Computed values

sphalerite-type CdTe by PBE+D3(BJ) → B_0 41 GPa [experiment: bulk modulus 42 GPa (zincblende)]
NbMo (Cmmm), +1.8% shear strain between [010] and [001] by MACE-MPA-0 (machine-learned potential) → E_strained − E_unstrained 2.306 meV per atom, shear component of the stress tensor 2.439 GPa
InAl5P6 (#8) by GFN1-xTB (tight binding) → softest optical mode frequency at q = 0 (negative if unstable) 52.34 cm-1
Sc2SeTe2 (#160) by MACE-MPA-0+D3(BJ) (machine-learned potential) → C44 12.97 GPa, Poisson's ratio (Hill) 0.191
CsGaOS (#25), on the lattice of CsGaOSe by rSCAN → density of states within about 0.2 eV of the Fermi energy 0.040 states/eV per atom
TiCo (#221) by PBE (remark: not the ground state) → θ_D from elastic constants 453.6 K [experiment: Debye temperature 400 K (from elastic constants, quoted from Siethoff)]
Zr2CN (#166) by PBE → volume 13 Å³ per atom
CsPbBr3 (#221), on the lattice of CsPbI3 by HSE06@PBE → calculated energy gap 2.8 eV
YSc2N3 (#164) by PBE (remark: doubtful) → Hill-averaged shear modulus G_H 137.3 GPa, isotropic Young's modulus in the Voigt–Reuss–Hill (VRH) scheme 329.1 GPa, C11 365.2 GPa, C12 94.21 GPa, C13 84.17 GPa, C33 384.2 GPa
SnBi (Fm-3m) by PBEsol → density of states within about 0.2 eV of the Fermi energy 0.565 states/eV per atom, Hill-averaged shear modulus G_H 24.13 GPa, isotropic Young's modulus in the Voigt–Reuss–Hill (VRH) scheme 63.03 GPa, C11 131.7 GPa, C12 15.31 GPa, C44 12.11 GPa
ordered Sn0.5Ge0.5 (#119), at 4 GPa by PBEsol+SOC → calculated energy gap 0.0 eV
La4MnO7 (P63mc) by PBE+U → highest spin moment of any atom 4.500 μB
Pt3Ta2Se8 (#55), -3% biaxial strain in the (001) plane, other dimensions held by PBE0@PBE → calculated energy gap 1.8 eV
Hf5V4Fe11 (#87) by PBE → highest spin moment of any atom 2.740 μB
Ni (Fm-3m) by r2SCAN → magnetic moment 0.7 Bohr magnetons per atom [experiment: saturation moment per atom 0.61 μB (fcc)]
SnHfSiO6 (#3), +3% uniaxial strain along [010] by PBEsol → conduction-band effective mass 0.83 m₀
cubic Na2S, +1% biaxial strain in the (001) plane, other dimensions held by PBE0@PBE → calculated smallest direct gap 4.002 eV
InGaAlSb3 (#156) by PBE → volume 32 Å³ per atom
Si2GeSn (R3m), -1% uniaxial strain along [11-20] by PBEsol → volume 24 Å³ per atom
Sn2CS (P63/mmc) by r2SCAN → calculated energy gap 0.0 eV
CuAuO2 (#166), at 6 GPa by PBE → density of states within about 0.2 eV of the Fermi energy 0.752 states/eV per atom, mean Fermi speed 2.854 10⁵ m/s, spin polarization near the Fermi level 9.68 %, highest spin moment of any atom 0.563 μB
diamond (C), +2% biaxial strain in the (110) plane by GFN1-xTB (tight binding) (remark: without LO-TO splitting) → maximum zone-center phonon frequency (no LO-TO splitting) 1300 cm-1 [experiment: unstrained C (diamond, Fd-3m): highest zone-centre phonon 1332 cm⁻¹ (single crystal, T2g, Raman)]
LiMgAs (#62) by PET-OMAD-S (machine-learned potential) (remark: without LO-TO splitting) → maximum zone-center phonon frequency (no LO-TO splitting) 387 cm-1
CaAl2 (I4/mmm) by AM05 → volume 21 Å³ per atom [experiment: CaAl2 (Fd-3m): volume 21.49 Å³/atom (diffraction)]
Mg2ScPO2 (I4/mmm) by PBEsol → formation enthalpy -2.2 eV atom⁻¹
HfTiCo3GeSi3 (Pm), +6.75% shear strain between [010] and [001] by PBEsol → density of states within about 0.2 eV of the Fermi energy 0.609 states/eV per atom, E_strained − E_unstrained 13.67 meV per atom, shear component of the stress tensor 4.920 GPa
TiS (#129) by PBEsol (remark: doubtful: it relaxed to a cell whose proportions differ from the given one's by over 8%) → density of states within about 0.2 eV of the Fermi energy 0.873 states/eV per atom, mean Fermi speed 3.497 10⁵ m/s
NaAuF4 (#140) by GLLB-SC (remark: doubtful) → conduction-band effective mass 3.28 m₀
Ni2InSn (#225), +1% biaxial strain in the (001) plane by SCAN → calculated energy gap 0.0 eV
VNiCu (#44), -3% uniaxial strain along [001] by PBEsol → mean Fermi speed 3.665 10⁵ m/s, E_strained − E_unstrained 9.787 meV per atom, uniaxial tensile stress (negative in compression) -9.504 GPa
AlBN2 (#8), -0.5% biaxial strain in the (001) plane by PW91 → volume 9 Å³ per atom
EuHfO2Cl2 (#99) by PBEsol → volume 17 Å³ per atom